Calculated properties

Crystal & Symmetry & System & Method & Remark & Result & experiment \\
\hline
ZrTe$_{2}$ (zirconium ditelluride) & No. 166 & +2.4% uniaxial strain along [11-20], other dimensions held & vdW-DF3-opt2 & - & computed VBM–CBM gap 0.0 eV & - \\
InAl$_{4}$N$_{5}$ (indium aluminum nitride) & No. 166 & +0.8% biaxial strain in the (0001) plane & DFT-PBEsol & - & computed minimum direct band gap 3.156 eV & Al0.8In0.2N (alloy, P63mc): band gap = 4.44 eV (film, in the basal plane, 300 K, spectroscopic ellipsometry) \\
intermetallic Sc$_{3}$CoAu$_{2}$ & No. 123 & - & LDA+SOC & - & DOS within ~0.2 eV of E$_{F}$ 0.786 states/eV per atom; maximum site-projected spin moment 0.003 μB & - \\
Ca$_{3}$CoC$_{4}$ (calcium cobalt carbide) & No. 12 & - & PET-OMat-S (machine-learned potential) & doubtful: it relaxed to a cell whose proportions differ from the given one's by over 8% & Hill-averaged shear modulus G$_{H}$ 29.24 GPa; VRH Young's modulus 76.96 GPa; Poisson's ratio (Voigt–Reuss–Hill average) 0.316; v$_{L}$ (polycrystal) 5.968 km s⁻¹; v$_{t}$ (polycrystal) 3.096 km s⁻¹; Debye characteristic temperature from elastic data 414.1 K & - \\
B$_{7}$NAs$_{6}$ & No. 119 & - & DFT-r2SCAN & - & cell volume per atom 12 Å3/atom & - \\
InGaN$_{2}$ (indium gallium nitride) & No. 160 & -1% biaxial strain in the (0001) plane & PET-OMAD-S (machine-learned potential) & - & energy relative to the unstrained structure 2.635 meV/atom; average of the two in-plane principal stresses (tension taken as positive) -3.119 GPa & - \\
In4PBi3 & P-43m & on the lattice of In4AsBi3 & SG4 & without LO-TO splitting & highest-frequency Γ mode without LO–TO splitting 253 cm⁻¹ & - \\
Ti$_{4}$VMo$_{3}$C$_{4}$ (titanium vanadium molybdenum carbide) & No. 160 & - & BEEF-vdW & - & DOS within ~0.4 eV of E$_{F}$ 0.853 states/eV per atom & - \\
InGaAt6 & C2 & - & SCAN & - & computed minimum direct band gap 0.968 eV & - \\
intermetallic W$_{3}$Mo$_{6}$MnCr$_{2}$ & No. 44 & - & MACE-MPA-0 (machine-learned potential) & - & formation enthalpy 0.1 eV atom⁻¹ & - \\
intermetallic ZnZr$_{2}$Sn & No. 139 & - & DFT-PBEsol & - & bulk modulus B$_{0}$ 111 GPa & - \\
Ca$_{2}$AsF & No. 59 & - & DFT-r2SCAN & - & formation enthalpy -2.4 eV atom⁻¹ & - \\
wurtzite CdS & P63mc & +0.75% shear strain between [0001] and [1-100] & DSH & - & computed VBM–CBM gap 2.6 eV & unstrained CdS (greenockite, P63mc): band gap = 2.4 eV \\
AlSiS & R-3m & - & PET-OMAD-S+D3(BJ) (machine-learned potential) & - & cell volume per atom 20 Å3/atom & - \\
Cd$_{3}$Ba$_{3}$SbAs$_{2}$H$_{3}$ & No. 146 & - & DFT-PBEsol & - & hole effective mass m$_{h}$* harmonically averaged over directions 1.319 mₑ; Hill-averaged shear modulus G$_{H}$ 28.43 GPa; VRH Young's modulus 70.04 GPa; elastic stiffness constant C$_{11}$ 105.7 GPa; elastic stiffness constant C$_{12}$ 35.60 GPa & - \\
In$_{3}$GaSb$_{4}$ (indium gallium antimonide) & No. 166 & - & PET-OMat-S (machine-learned potential) & - & cell volume per atom 28 Å3/atom & - \\
Cd2SrO3 & P-3m1 & - & HSE12 & - & computed minimum direct band gap 2.641 eV & - \\
BaSrAl4O8 & P1 & - & DFT-PBEsol & - & average ε$_{∞}$ 3.020; zero-frequency electronic refractive index (directional average) 1.738 & - \\
ordered Pd₂In₀.₅Ga₀.₅Al₂ & No. 12 & - & HSE12s & - & cell volume per atom 17 Å3/atom & - \\
ZnMg$_{4}$S$_{3}$Se$_{2}$ & No. 160 & +0.5% biaxial strain in the (0001) plane & DFT-HSE06 & - & computed minimum direct band gap 3.248 eV & - \\
intermetallic PdAuAgIn & No. 119 & -3.6% biaxial strain in the (100) plane & DFT-r2SCAN & - & cell length c 7.515 Å; density 12.82 g/cm3; average nearest-neighbor distance ⟨d$_{NN}$⟩ 2.759 Å; smallest first-neighbour distance of gold 2.771 Å; longest Au–neighbour distance in the first coordination sphere 3.018 Å; out-of-plane strain ε$_{⊥}$ for the (100) orientation 5.432 % & - \\
intermetallic Hf$_{2}$IrCu & No. 225 & - & DFT-r2SCAN & - & DOS within ~0.2 eV of E$_{F}$ 0.607 states/eV per atom; average Fermi velocity 4.162 10⁵ m/s & - \\
Cu3Au-type Pt$_{3}$Ti & - & - & DFT-r2SCAN & - & cell volume per atom 15 Å3/atom & volume = 14.80 Å³/atom (diffraction) \\
intermetallic Sc$_{3}$Co$_{6}$Cd$_{2}$In & No. 12 & - & DFT-r2SCAN & doubtful: the cell and its end members may not have kept one structure & ΔH$_{mix}$ relative to ScCo$_{2}$In (P4/mmm) and ScCo$_{2}$Cd (P4/mmm) -0.929 meV/atom & - \\
BiCaS$_{2}$Br & No. 12 & +1% biaxial strain in the (010) plane & DFT-r2SCAN & - & static ε$_{r}$ 19 & - \\
Sr$_{5}$BaO$_{2}$S$_{4}$ & No. 8 & - & DFT (LDA) & doubtful: it includes the strain energy of another functional's geometry & formation enthalpy -2.5 eV atom⁻¹ & - \\
Li$_{2}$TlRhO$_{4}$ (lithium thallium rhodium oxide) & No. 10 & - & N12 & doubtful & average ε$_{∞}$ 6.855; zero-frequency electronic refractive index (directional average) 2.618 & - \\
intermetallic Ru$_{5}$Ga & No. 65 & - & optB88-vdW & - & DOS within ~0.2 eV of E$_{F}$ 1.223 states/eV per atom & - \\
Na$_{2}$AsPS$_{4}$ & No. 1 & - & DFT-PBEsol & - & cell volume per atom 23 Å3/atom & - \\
Ca$_{2}$InCuP$_{2}$ (calcium indium copper phosphide) & No. 187 & on the lattice of Ca2AuCuP2 & DFT-PBEsol & - & computed VBM–CBM gap 0.0 eV & - \\
Ti3VC2As2 & P3m1 & - & r2SCAN+D3(BJ)+SOC & - & computed VBM–CBM gap 0.0 eV & - \\
intermetallic HfRhPt & No. 194 & - & vdW-DF-cx & - & cell volume per atom 16 Å3/atom & - \\